Computed values

monoclinic Sc₁₁ThN₁₂ (space group C2/m) was studied in r2SCAN, where its crystallographic density Dx equals 5.17 g/cm^3, its signed distance to the hull of all other phases (positive above) equals 54 meV per atom, its crystal binding energy relative to isolated atoms equals 6.58 eV/atom and its density of states at the Fermi level equals 0.09 per eV per atom.
Ni3IrAs4Se4 (space group P1) was studied in r2SCAN, where its G-modulus equals 66 GPa and its Young modulus equals 164 GPa.
Interstitial H in Ni24Ru3OsZn4 (space group P4/mmm) was studied in r2SCAN, where its binding energy of an extra hydrogen atom to the host lattice equals -0.10 eV, its excess volume of the cell with one added H atom over the pristine cell equals 1.8 Å3, its net spin moment change of the simulation cell after inserting one hydrogen atom equals -0.85 μ_B and its decrease in total magnetic moment on adding one H atom equals 0.85 μ_B.
A (112)-oriented surface of tetragonal ZrAg₃ (space group I4/mmm) was studied in r2SCAN, where its γ_surf equals 1.17 J/m^2.
Within PBEsol, W3CoGa2C (space group Fd-3m) is found to have a calculated band-gap energy of 0.00 eV.
The (131) surface of Ba5Au6 (space group Cmmm) was studied in r2SCAN, where its γ_surf equals 0.47 J/m^2.
cubic Mn₂Fe₂₁B₆ (space group Fm-3m) was studied in r2SCAN (remark: the magnetic order is undecided), where its net magnetization equals 1.45 μ_B/atom.
cubic Li₃TaO₄ (space group I-43m) was studied in r2SCAN, where its atomic volume equals 9.3 Å3/atom. As measured, Li3TaO4 (C2/c) has a volume of 9.43 Å³/atom (293 K, diffraction).
A (100)-oriented surface of monoclinic Gd₂W₄O₁₅ (space group P2₁/c) was studied in r2SCAN, where its γ_surf equals 0.56 J/m^2.
orthorhombic Rh₂Pd₃Au₄Hg₂Cd₈ (space group Cmmm) was studied in r2SCAN, where its crystallographic density Dx equals 12.66 g/cm^3, its signed distance to the hull of all other phases (positive above) equals 47 meV per atom, its crystal binding energy relative to isolated atoms equals 2.67 eV/atom and its density of states at the Fermi level equals 0.31 per eV per atom.
Within r²SCAN+U, tetragonal Al₂VO₄ (space group P-4m2) is found to have a maximum atomic magnetic moment μ_max of 2.09 μ_B, a saturation magnetization of 0.00 T and an energy change from FM to the most stable non-FM ordering of -329 meV per magnetic atom.
Within r2SCAN, a (112)-oriented surface of monoclinic CuV₂O₆ (space group C2/c) (remark: perhaps lowered by a distortion) is found to have a γ_surf of 0.45 J/m^2.
Within r2SCAN, hexagonal MgPt₃ (space group P6₃/mmc) is found to have a net magnetization of 0.00 μ_B/atom.
Within G0W0@r²SCAN, zircon-type ScVO₄ is found to have a minimum direct gap from r²SCAN-based G₀W₀ of 4.68 eV and a minimum direct gap minus fundamental gap from G0W0 on top of r2SCAN of 0.00 eV. When it is measured, the optical gap is 3.49 eV (77 K, lowest band of the luminescence excitation spectrum).
Within r²SCAN+rVV10, monoclinic GaAsO₄ (space group P2/c) is found to have a ΔHf of -1.70 eV/atom. Experiment gives GaAsO4 (P3121) a formation enthalpy of -240.6 kcal/mol, or -1.739 eV/atom (298 K).
Within r2SCAN, Tl3YF6 (space group P21/c) is found to have an atomic volume of 20.4 Å3/atom.